{"compound": "Al2 Ga1 P3", "space_group": "P3m1", "system": "biaxially strained by -1.5% in the (11-20) plane, cell otherwise fixed", "method": "HSE06@PBE", "calculated band gap [eV]": 2.11}
{"compound": "Al1 Ga3 N4", "space_group": "Pm", "method": "HSE06@PBE", "calculated band gap [eV]": 3.73, "measured": "Al1 Ga3 N4 (alloy, P63mc): band gap 3.95 eV (film, 106 nm, 300 K, spectroscopic ellipsometry)"}
{"compound": "Br2 Cl1 Li1 Na2", "space_group": "P3m1", "system": "ε_biax = -3% in the (0001) plane", "method": "GLLB-SC", "calculated band gap [eV]": 7.80}
{"compound": "cadmium metatantalate", "space_group": "P42/mnm", "method": "r2SCAN", "calculated band gap [eV]": 3.21}
{"compound": "Mn2CoGaN", "space_group": "P4/mmm", "method": "PBE", "calculated band gap [eV]": 0.00}
{"compound": "copper cobalt tin selenide", "space_group": "C2", "method": "PBEsol", "calculated band gap [eV]": 0.00}
{"compound": "TiMn6Al3As3", "space_group": "P-6m2", "method": "PBEsol", "calculated band gap [eV]": 0.00}
{"compound": "HfTiZr2O8", "space_group": "P-1", "method": "PBEsol", "calculated band gap [eV]": 2.49}
{"compound": "Ba2ZnTeO6", "space_group": "Fm-3m", "system": "+2% biaxial strain in the (001) plane", "method": "PBE", "calculated band gap [eV]": 0.00, "measured": "unstrained Ba2ZnTeO6 (12-layer polytype, R-3m): band gap 3.52 eV (powder, UV-visible absorption)"}
{"compound": "Hf2 S3 Se1", "space_group": "P3m1", "system": "at a pressure of 4 GPa", "method": "HSEsol", "calculated band gap [eV]": 0.88}
{"compound": "Ce2BaSnO6", "space_group": "R3", "system": "on the lattice of Ce2SnPbO6", "method": "r2SCAN", "remark": "doubtful: this method may have relaxed the cell to another structure than the given one", "calculated band gap [eV]": 1.54}
{"compound": "Ge3 Si7", "space_group": "Cm", "system": "ε_biax = -1% in the (100) plane", "method": "PBE0@PBE", "calculated band gap [eV]": 1.58, "measured": "Si0.7Ge0.3 (alloy, amorphous): optical gap 1.55 eV (film, hydrogenated (a-Si1-xGex:H), glow discharge)"}
{"compound": "NiSb2O6", "space_group": "P-31m", "system": "on the lattice of NiAs2O6", "method": "PBEsol", "calculated band gap [eV]": 1.07, "measured": "NiSb2O6 (tetragonal trirutile, P42/mnm): band gap 3.2 eV (powder, nanostructure, UV-vis absorption)"}
{"compound": "Ba1 Ca1 Hf1 O6 Zr1", "space_group": "Pm", "system": "+2% strain applied along the [100] axis", "method": "r2SCAN", "calculated band gap [eV]": 4.13}
{"compound": "Ge1 Si1 Sn2", "space_group": "Pmm2", "method": "revTPSS", "calculated band gap [eV]": 0.00}
{"compound": "Si7 Sn1", "space_group": "Pm", "method": "WC", "remark": "doubtful: the gap is so narrow that the bands may be crossed or inverted", "calculated band gap [eV]": 0.08}
{"compound": "cadmium(II) fluoride", "space_group": "P42/mnm", "method": "PBE+D4", "calculated band gap [eV]": 2.84, "measured": "CdF2 (cubic fluorite, Fm-3m): band gap 8.0 eV"}
{"compound": "HfSi2O6", "space_group": "C222", "system": "+5.4% shear strain between [100] and [010]", "method": "AM05", "calculated band gap [eV]": 5.18}
{"compound": "Ge5 S2 Se3", "space_group": "Immm", "system": "at a pressure of 1 GPa", "method": "PBEsol", "calculated band gap [eV]": 0.00}
{"compound": "C1 Fe4", "space_group": "Pm-3m", "system": "spin polarisation off", "method": "PBE", "calculated band gap [eV]": 0.00}
{"compound": "2H-molybdenum ditelluride", "space_group": "P63/mmc", "system": "+2% strain applied along the [11-20] axis", "method": "GW (G0W0 from LDA)", "calculated band gap [eV]": 1.01, "measured": "unstrained MoTe2 (P63/mmc): band gap 0.94 eV (room-temperature photoluminescence)"}
{"compound": "InGaSe2", "space_group": "P-6m2", "method": "GW (G0W0 from PBE)", "calculated band gap [eV]": 1.23}
{"compound": "GeSi7", "space_group": "I-42m", "system": "-1.5% biaxial strain in the (001) plane, other dimensions held", "method": "LDA", "calculated band gap [eV]": 0.28}
{"compound": "BaCaTi2O6", "space_group": "P4/mmm", "system": "+1.5% biaxial strain in the (001) plane", "method": "HSE06+D3(BJ)", "calculated band gap [eV]": 3.25}